{"compound": "monoclinic cobalt pyrophosphate", "space_group": "P2₁/c, #14", "method": "HSE06 hybrid DFT", "remark": "not the ground state", "lattice constant a [Å]": 4.503, "cell parameter along the b axis [Å]": 9.861, "c [Å]": 5.437, "ρ [g/cm^3]": 4.051, "mean NN distance [Å]": 1.614, "lattice angle β of the conventional cell [deg]": 97.73, "experimental value": "a = 4.488, b = 9.923, c = 5.339 Å (X-ray diffraction, on the paper's own axes)"}
{"compound": "D019 InNi₃", "system": "(0001) face, 10.4 Å slab", "method": "HSE06 hybrid DFT", "net magnetic moment μ [Bohr magnetons per atom]": 0.50}
{"compound": "orthorhombic AuBi₂Sn", "space_group": "Pmmn, #59", "method": "PET-OMat-S (machine-learned potential)", "remark": "without LO-TO splitting", "highest-frequency Γ mode without LO–TO splitting [1/cm]": 123}
{"compound": "triclinic Mg₄Pb₄S₃Se₄Te", "space_group": "P1, #1", "method": "SevenNet-l3i5 (machine-learned potential)", "V/N [Å³/atom]": 25.2}
{"compound": "rhombohedral GeHfO₃", "space_group": "R3m, #160", "system": "tantalum dopant on a hafnium site (Ta(Hf)), on 1 of 9 sublattice sites", "method": "r2SCAN meta-GGA", "remark": "doubtful: it includes the strain energy of another functional's geometry", "ΔE_sub [eV]": 3.78}
{"compound": "orthorhombic AlGaS₃", "space_group": "Cmc2₁, #36", "system": "free-standing 2D crystal, 1L", "method": "r2SCAN meta-GGA", "electron effective mass m* [m₀]": 0.34}
{"compound": "CeSi2", "space_group": "I41/amd", "system": "(110) surface, 8.6 Å film", "method": "HSE06 hybrid DFT", "calculated Eg [eV]": 0.00, "experimental value": "bulk CeSi2 (I41/amd): band gap = 0 eV (a metal, no gap)"}
{"compound": "cubic Hf₃N₄V", "space_group": "Pm3̄m, #221", "method": "DFT (PBEsol)", "remark": "not the ground state", "bulk modulus B [GPa]": 270}
{"compound": "K3NaZn2Sn2", "space_group": "Pm", "system": "neutral K vacancy (site 2 of 3), 32-atom cell", "method": "DFT (PBEsol)", "remark": "doubtful: the moment doesn't fit the electron count, so bands are partly filled on this k-mesh", "M_tot per cell [Bohr magnetons]": 0.733, "max. atomic spin moment ms [Bohr magnetons]": 0.051}
{"compound": "orthorhombic BaCuLaS₃", "space_group": "Cmcm, #63", "method": "DFT (PBEsol)", "strong optical absorption onset E_onset at 10 μm⁻¹ [eV]": 2.781, "optical reflectance for 589 nm light [%]": 25.92, "refractive index at 589 nm": 3.070, "extinction coefficient κ (λ = 589 nm)": 0.110, "refractive index at 193 nm": 2.160, "extinction coefficient κ (λ = 193 nm)": 1.766}
{"compound": "rhombohedral MgPb₃S₄", "space_group": "R3̄m, #166", "system": "neutral missing lead atom (v(Pb)) (site 2 of 2), 32-atom simulation cell, with respect to the elemental phases", "method": "LAK", "remark": "doubtful: it includes the strain energy of another functional's geometry", "E_f [eV]": 2.51}
{"compound": "rhombohedral Co₃NiTi₂", "space_group": "R3̄m, #166", "system": "scandium dopant on a titanium site (Sc(Ti)), on 1 of 8 sublattice sites", "method": "DFT (PBEsol)", "remark": "doubtful: the cells may be in different spin or electronic states, so their differences needn't come from the stated change", "density of states within about 0.4 eV of the Fermi energy [states/eV per atom]": 1.311}
{"compound": "tetragonal Fe₅PdPt₄", "space_group": "P4/mmm, #123", "system": "(110) face, 7.6 Å slab", "method": "DFT (PBEsol)", "net magnetic moment μ [Bohr magnetons per atom]": 1.70}
{"compound": "SrIn2I4", "space_group": "C2/m", "system": "(100) surface, 6.1 Å film", "method": "mBEEF", "remark": "doubtful: it includes the strain energy of another functional's geometry", "E_surf [J/m^2]": 0.04}
{"compound": "tetragonal Co₂FeNi₂", "space_group": "I4mm, #107", "system": "ruthenium dopant on a cobalt site (Ru(Co)) (next to 8 Co and 4 Fe), on 1 of 18 sublattice sites", "method": "MACE-MPA-0 (machine-learned potential)", "ΔE_sub [eV]": 0.67}
{"compound": "tetragonal Cu₂Pd₅Sb", "space_group": "I4/mmm, #139", "system": "(100) face, 4.0 Å slab", "method": "r2SCAN+SOC", "E_vac − EF [eV]": 4.72}
{"compound": "tetragonal Ag₈As", "space_group": "I4/mmm, #139", "system": "(100) face, 4.3 Å slab", "method": "r2SCAN meta-GGA", "E_surf [J/m^2]": 1.06}
{"compound": "trigonal IrNbO₉W", "space_group": "P3, #143", "system": "neutral oxygen self-interstitial (Oᵢ), periodic cell with 36 atoms", "method": "r2SCAN+rVV10", "density of states within about 0.4 eV of the Fermi energy [states/eV per atom]": 0.303}
{"compound": "tetragonal Al₄GaPt", "space_group": "I4₁/amd, #141", "system": "(110) face, 4.2 Å slab", "method": "HSE06 hybrid DFT", "E_vac − EF [eV]": 4.52}
{"compound": "rhombohedral Al₇As₃P₄", "space_group": "R3, #146", "method": "revTPSS", "formation energy [eV/atom]": -0.53}
{"compound": "tetragonal EuSn₂Zn₂", "space_group": "P4/nmm, #129", "system": "neutral europium on the zinc site (Eu(Zn)) (5-fold site), periodic cell with 30 atoms", "method": "DFT (PBEsol)", "density of states within about 0.4 eV of the Fermi energy [states/eV per atom]": 1.079, "near-EF spin polarization [%]": 73.90, "M_tot per cell [Bohr magnetons]": 48.52, "max. atomic spin moment ms [Bohr magnetons]": 6.889}
{"compound": "Ir2AuZn3", "space_group": "P4/mmm", "system": "(110) surface, 6.5 Å film", "method": "HISS", "density of states within about 0.2 eV of the Fermi energy [states/eV per atom]": 0.303}
{"compound": "Cu14ZnGe", "space_group": "Amm2", "system": "neutral Cu vacancy (site 2 of 7), 48-atom cell, from the pure elements", "method": "PET-OMat-S (machine-learned potential)", "E_f [eV]": 1.13}
{"compound": "tetragonal BaPPt₂", "space_group": "I4₁/amd, #141", "system": "tellurium dopant on a phosphorus site (Te(P)), on 1 of 8 sublattice sites", "method": "r2SCAN meta-GGA", "density of states within about 0.4 eV of the Fermi energy [states/eV per atom]": 0.277}